* Mn2Al2PbSn intermetallic (P4mm): DFT (PBE) magnetic moment 0.56 μB per atom
* Ir2P (Fm-3m): DFT (PBEsol) bulk modulus 308 GPa; vs measured: bulk modulus 306 GPa (cubic anti-fluorite (CaF2-type), 300 K, synchrotron powder XRD in diamond anvil cell)